Simulation summary

PBE+D3(BJ)+SOC predicts that AuInSn [Cm] (remark: doubtful) has an average Fermi velocity of 10.35 10⁵ m/s.
MACE-MPA-0 (machine-learned potential) gives orthorhombic Ni₂ZnO₄ [Imma, No. 74] (uniaxial strain ε = -2.25% along [100]) (remark: doubtful) a strain energy per atom of -0.761 meV atom⁻¹ and a uniaxial stress (+ tensile, − compressive) of -1.030 GPa.
MACE-MPA-0 (machine-learned potential) gives orthorhombic Sn₂Ag₃Ni₃ [Amm2, No. 38] (remark: without LO-TO splitting) a top zone-centre optical mode of 186 cm-1.
GGA-PBEsol gives tetragonal Na₂ClF [P4/mmm, No. 123] an electron band mass of 0.47 m_e.
SCAN gives cubic ZrSrO₃ [Pm3̄m, No. 221] a GH of 97.90 GPa, a Young's modulus E in the Hill approximation of 246.0 GPa, a single-crystal elastic constant C11 of 348.4 GPa, a single-crystal elastic constant C12 of 78.43 GPa and a single-crystal elastic constant C44 of 78.79 GPa. In the lab, ZrSrO3 (perovskite, Pnma) shows a Young's modulus of 170 GPa.
r²SCAN predicts that rhombohedral ordered Sr₀.₅Ca₀.₅O [R3̄m, No. 166] (uniaxial strain ε = -1.2% along [0001]) has a volume of 15.3 Å^3/atom.
GGA-PBEsol gives tetragonal Bi₄MnHfCa₂ [P4̄m2, No. 115] (ε_biax = +1.5% in the (001) plane) an εzz (z normal to the (001) plane) of -1.566 %.
rev-vdW-DF2 gives SiBr4 [P21/c] a volume of 32.7 Å^3/atom. Experiment gives SiBr4 (P21/c) a volume of 33.91 Å³/atom (147 K, diffraction).
rSCAN predicts that In5P2As3 [Imm2] (remark: doubtful: it includes the strain energy of another functional's geometry) has a ΔEf of -0.39 eV atom⁻¹.
GGA-PBE gives monoclinic SbGa₃N₂AsP [Cm, No. 8] a volume of 18.2 Å^3/atom.
DFT-LDA gives cubic Ti [Fm3̄m, No. 225] a DOS within ~0.2 eV of EF of 1.584 states/eV per atom and an average Fermi velocity of 3.779 10⁵ m/s.
GGA-PBEsol gives smithsonite (ZnCO₃) a hole effective mass mh* harmonically averaged over directions of 1.659 m_e.
LDA (VWN) predicts that orthorhombic NbTiO₄ [Cmmm, No. 65] has a DOS within ~0.2 eV of EF of 0.572 states/eV per atom.
GFN1-xTB (tight binding) gives rhombohedral ordered Si₀.₁Ge₀.₉ [R3m, No. 160] (remark: without LO-TO splitting) a top zone-centre optical mode of 312 cm-1.
MACE-MPA-0 (machine-learned potential) gives monoclinic SnCoAg₂ [Pm, No. 6] a lowest optical-branch frequency at the BZ center (negative for an imaginary mode) of 55.55 cm-1.
r²SCAN gives orthorhombic SnGe₂O₆ [C222, No. 21] an a-axis lattice constant of 5.481 Å, a cell length b of 9.826 Å, a lattice parameter c of 6.135 Å, a density ρ of 3.619 g/cm^3 and a mean NN distance of 1.753 Å.